Calculated properties

1. Ac3Al3Si3O12N2 (C2): r2SCAN mass density 6.10 g/cm3, energy relative to competing phases 16 meV atom⁻¹, cohesive energy (E_coh) 6.59 eV atom⁻¹
2. TiAl3-type TaPd3: r²SCAN+rVV10 volume 15.0 A^3/atom; vs experiment: volume 15.01 Å³/atom (diffraction)
3. BaBAsO5 (P3_121): r2SCAN theoretical band gap 4.58 eV
4. SiC doped with phosphorus to 1×10¹⁶ cm⁻³ and strained by +0.6%: VASP (r²SCAN) impurity binding energy 44.1 meV, rms radial extent 2.96 nm, dopant freeze-out temperature 112 K
5. HfO2: monoclinic HfO2 with 2 N and 1 Si added, and 1 Hf and 1 O removed, structure 3da9a2: our DFT code (PBEsol) energy relative to the initial configuration -0.45 eV
6. CsBaAs (P4/nmm): r²SCAN+rVV10 volume 44.3 A^3/atom
7. ZnTe containing 10^19.8 P atoms/cm³, grown at 1000 °C and anion richness 0.3 (0 = anion-poor, 1 = anion-rich): HSE (33% exact exchange) defect energies in mass action log10 of the free hole concentration p in cm⁻³ 19.77, log10 of the compensating charge concentration in cm⁻³ 18.38
8. LaMn2Si2 (I4/mmm): r2SCAN mass density 5.48 g/cm3, energy relative to competing phases -80 meV atom⁻¹, cohesive energy (E_coh) 4.58 eV atom⁻¹, D(E_F) 0.58 per eV per atom
9. thorium nitride iodide (P4/nmm): HSE06 theoretical band gap 3.68 eV
10. BAs, doped with 10^18.6 cm⁻³ Be, grown at 900 °C with anion share 0.4: HSE (25% exact exchange, 33% in cubic BN) defect energies in mass action (remark: in holes, at the solubility limit) common logarithm of the doping limit per cubic centimetre 19.04
11. LiIrAl2 (Fm-3m), (111) surface: PBE γ_surf 1.24 J/m^2
12. Ra2Pt2SiP (P2_1): r2SCAN mass density 9.88 g/cm3, energy relative to competing phases 3 meV atom⁻¹, cohesive energy (E_coh) 4.76 eV atom⁻¹, D(E_F) 0.26 per eV per atom
13. Pt3ThS4 (Pm-3n): r²SCAN+rVV10 net magnetic moment μ 0.00 μ_B/atom
14. BiIO6 (R3): r²SCAN+rVV10 volume 14.6 A^3/atom
15. thorium nitride fluoride (Pnma): TASK theoretical E_g^dir − E_g (TASK) 0.51 eV
16. solute Sb in host Cu (T = 370 °C, −1.5 GPa applied): PBEsol (remark: positive pressure is hydrostatic tension) E_b(solute–vacancy) 0.483 eV, attempt frequency (ν*) 3.22 THz
17. cesium hexachloroplumbate(IV) (Fm-3m): HSE06 theoretical band gap 2.44 eV
18. KYSiS4 (P21): PBEsol ΔSCF, scaled to measurement first 4f-to-5d absorption energy E_abs of Ce(III) 2.93 eV, 5d-to-4f radiative transition energy of trivalent cerium 2.59 eV
19. 600 °C-grown Si_(1−x)Ge_x:Ga (x = 12%, Ga concentration 10^20 cm⁻³): HSE (25% exact exchange in Si, 33% in Ge) defect energies with mass action log10 of the free hole concentration p in cm⁻³ 20.00, thermodynamic supersaturation 0.417 eV
20. Cs2Pt3CdTl4 (P6_3/mmc): r2SCAN theoretical band gap 0.00 eV
21. BiICl2 (C2/m): HSE06 theoretical minimum direct energy gap 3.34 eV
22. Nb3GeN (Cmcm): r2SCAN mass density 8.38 g/cm3, energy relative to competing phases 28 meV atom⁻¹, cohesive energy (E_coh) 6.43 eV atom⁻¹, D(E_F) 0.40 per eV per atom
23. V2Mo2O11 (P-1): r²SCAN+rVV10 mass density 4.15 g/cm3, energy relative to competing phases 20 meV atom⁻¹, cohesive energy (E_coh) 5.81 eV atom⁻¹
24. CaLaS2F (P4/nmm): r2SCAN mass density 4.17 g/cm3, energy relative to competing phases 39 meV atom⁻¹, cohesive energy (E_coh) 5.58 eV atom⁻¹
25. cubic perovskite RbSrCl3: r²SCAN+rVV10 net magnetic moment μ 0.00 μ_B/atom
26. AgCdSb2O7 (Imma), neutral O monovacancy (V_O): r2SCAN net magnetic moment of the vacancy supercell relative to the pristine supercell 1.99 Bohr magnetons
27. Y2NiRu (Fm-3m): r2SCAN ΔH_f -0.34 eV atom⁻¹
28. lead aluminate (Ama2): HSE06 theoretical band gap 4.93 eV
29. solid solution of 40 mol% AlAs in AlSb, Be-doped at a level of 10^19 cm⁻³, after growth at 800 °C with anion share 0.5: our DFT code (r²SCAN) log10 of the free hole concentration p in cm⁻³ 19.00, common logarithm of the solubility per cubic centimeter 19.62, thermodynamic supersaturation -0.269 eV
30. CrVO5 (C2): r²SCAN+U volume 12.7 A^3/atom
31. Gd2PtAl6Ge4 (R-3m): r2SCAN net magnetic moment μ 1.10 μ_B/atom
32. strained H3C-Si(O)(O)-O-Si(O)-OH dimer (ε = +0.5%): VASP (PBE, initial state) ΔE_B(O 1s) -0.28 eV, shift in 2p binding energy of the Si atom on the right 0.76 eV